First-principles data

optB88-vdW predicts that Cu2SnBi in P-6m2 has a lowest optical phonon at the zone centre (negative if imaginary) of 72.96 cm⁻¹. vdW-DF-C09 predicts that diindium pentatelluride (In2Te5) in I4/m, no. 87 has a volume of 33.6 Å³/atom. Experiment gives In2Te5 (C2/c) a volume of 35.19 Å³/atom (diffraction). PBE predicts that Al on the Si site (Al_Si) (site 2 of 2) in titanium orthosilicate (TiSiO4) in P2, no. 3 (1 out of 6) has a net spin moment of the cell of 1 μB and a largest spin moment on one atom of 0.090 μB. PBEsol predicts that a neutral Si-on-Al antisite in LiAlSi in P4/nmm (24-atom cell) has a density of states within about 0.4 eV of the Fermi level of 0.189 states/eV per atom. PBEsol gives neutral interstitial O (O_i) in TiVO3 in R3c, no. 161 (40-atom supercell, referenced to the pure elements) (remark: not the ground state; doubtful) a formation energy of -0.64 eV. MACE-MPA-0 (machine-learned potential) gives the (11-20) surface of delafossite AgInO2 in R-3m (9.9 Å film) a surface energy of 0.79 J/m2. RPBE predicts that the neutral Al vacancy (V_Al) (next to 3 As and 1 Sb) in ordered AlAs0.5Sb0.5 in R3m, no. 160 (biaxially strained by +1.5% in the (0001) plane ({111} in cubic notation), cell of 52 atoms, elemental reference states) (remark: doubtful: it includes the strain energy of another functional's geometry) has a formation energy of 2.49 eV. LDA predicts that an isolated sheet of Sn2PtS2Se4 in Cm, no. 8 (2-layer) (remark: doubtful) has an ionization potential of 5.86 eV.